Simulation summary

| compound | space group | system | experiment | functional | remark | volume [Å³/atom] |
|---|---|---|---|---|---|---|
| RuAl2 | I4/mmm | -0.75% uniaxial strain along [110] | - | HSE06 hybrid DFT | - | 13.6 |
| InBiO₄ (indium bismuth oxide) | No. 65 | ε_biax = +0.75% in the (001) plane | - | DFT-LDA | - | 13.2 |
| intermetallic Cu₂AgZn | No. 123 | - | - | DFT (PBEsol) | - | 13.2 |
| Na₂TlInCl₄ (sodium thallium indium chloride) | No. 10 | - | - | DFT-LDA | - | 25.0 |
| 10H-silicon carbide | No. 156 | under uniaxial strain of +1% in the [0001] direction | unstrained SiC (P3m1): volume 10.34 Å³/atom (diffraction) | DFT (PBEsol) | - | 10.4 |
| Hg₃Cd₃S₄Se₂ | No. 156 | - | - | r2SCAN meta-GGA | - | 26.8 |
| intermetallic SrGa₄ | No. 139 | - | volume 21.19 Å³/atom (diffraction) | r2SCAN meta-GGA | - | 21.0 |
| intermetallic AgGaSn₂ | No. 123 | - | - | HSEsol | - | 21.8 |
| intermetallic Ti₂CoAl₃ | No. 166 | external pressure of 4 GPa | - | MS-PBEl | - | 14.4 |
| Zn₅Se₂Te₃ | No. 119 | - | - | PET-OMAD-S (machine-learned potential) | - | 25.7 |
| intermetallic MgPdZn₂ | No. 123 | - | - | DFT (PBEsol) | - | 14.7 |
| In₂AlSb₃ (indium aluminum antimonide) | No. 156 | - | - | PET-MAD-S 1.6+D3(BJ) (machine-learned potential) | - | 32.5 |
| CuNbO3 | C2/m | -1% biaxial strain in the (001) plane | unstrained CuNbO3 (C2/m): volume 13.54 Å³/atom (diffraction) | r2SCAN meta-GGA | - | 13.5 |
| ZnPbP₂ (zinc lead phosphide) | No. 115 | - | - | r2SCAN meta-GGA | - | 23.9 |
| V2Ta3 | R-3m | - | - | r2SCAN+D3(BJ)-ATM | - | 16.1 |
| CdHgS₂ (cadmium mercury sulfide) | No. 160 | external pressure of 1.5 GPa | - | Stillinger-Weber (force field) | - | 24.4 |
| Al₃Ga₂PAs₄ | No. 160 | - | - | B3LYP | - | 23.2 |
| Ga₄BSb₅ | No. 44 | - | - | r2SCAN+rVV10 | - | 26.1 |
| MgZnS₂ (magnesium zinc sulfide) | No. 160 | - | - | PBEsol+D3(BJ) | - | 20.7 |
| intermetallic Nb₂V₃Al | No. 166 | ε_biax = +1.2% in the (112̄0) plane | - | DFT (PBEsol) | - | 15.0 |
| Au₂Pt₄MnMgN₂ | No. 139 | - | - | HISS | not the ground state | 14.0 |
| 3R-niobium diselenide | - | ε_biax = -1% in the (0001) plane | unstrained NbSe2 (R3m): volume 21.62 Å³/atom (diffraction) | GFN1-xTB (tight binding) | doubtful: it relaxed to a cell whose proportions differ from the given one's by over 8% | 17.4 |
| Ca₃NbSn₂O₉ (calcium niobium tin oxide) | No. 164 | - | - | HISS | - | 12.8 |
| Mo₂Si₃C₅ | No. 160 | ε_biax = -1% in the (0001) plane | - | DFT (PBEsol) | - | 11.0 |